DFT results

* SnGeO<sub>3</sub> [R-3, no. 148], start: r²SCAN: GW (G₀W₀@r²SCAN) calculated band gap 4.05 eV
* ZrRaO<sub>3</sub> [Pm-3m, no. 221]: r²SCAN with spin-orbit coupling bandgap computed using r2SCAN with SOC 3.71 eV
* 2H-MoS<sub>2</sub> [P6<sub>3</sub>/mmc, no. 194]: r²SCAN, of the electrons alone, at long wavelengths birefringence magnitude 1.431, refractive index 3.424; vs measured: size of the birefringence 1.34 (layered, uniaxial, at 1550 nm, optically negative, spectroscopic ellipsometry), refractive index 4.7 (molybdenite, at 589.3 nm)
* LiSbTe<sub>2</sub> [R-3m, no. 166]: r²SCAN+rVV10 total magnetic moment per atom 0.00 Bohr magnetons per atom
* LuTlNa<sub>2</sub>O<sub>4</sub> [P2/c, no. 13], temperature: 300: Boltzmann equation in PET-MAD, on a structure that the potential relaxed and DFT didn't average phonon thermal conductivity at 300 K from Boltzmann transport with an ML potential 3.62 W m⁻¹ K⁻¹, largest eigenvalue of the κ<sub>l</sub> tensor at 300 K (MLIP + BTE) 4.48 W m⁻¹ K⁻¹, smallest principal value of the MLIP-based BTE lattice thermal conductivity tensor at 300 K 3.00 W m⁻¹ K⁻¹, ratio of largest to smallest principal lattice thermal conductivity at 300 K from the phonon Boltzmann equation with a machine-learnt potential 1.49, average lattice thermal conductivity without isotope scattering at 300 K from the Boltzmann transport equation with a machine-learned interatomic potential 3.63 W m⁻¹ K⁻¹, average phonon broadening relative to mode frequency at 300 K from the BTE with a machine-learning force field 3.0 %
* WPbBa<sub>2</sub>O<sub>6</sub> [R-3, no. 148]: r2SCAN ρ 7.83 g/cm³, decomposition energy ΔE<sub>d</sub> (compound minus competing phases) 63 meV/atom, cohesion energy 5.74 eV/atom
* BaP<sub>3</sub> [C2/m, no. 12]: r²SCAN+rVV10 ΔH<sub>f</sub> -0.85 eV/atom
* Rb2Ti2O5 [C2/m]: HSE06 calculated band gap 5.14 eV
* Al<sub>4</sub>Cu<sub>5</sub>Si [C2/m, no. 12]: r²SCAN, from the optical spectrum Drude plasma energy ħω_p 5.55 eV
* Zn<sub>3</sub>LiSbSe<sub>2</sub> [Imm2, no. 44]: HSE06 calculated band gap 1.34 eV
* AlKO<sub>2</sub> [I-42d, no. 122]: r2SCAN ρ 2.83 g/cm³
* Rh<sub>2</sub>SrB<sub>2</sub> [I4/mmm, no. 139]: PBE total magnetic moment per atom 0.00 Bohr magnetons per atom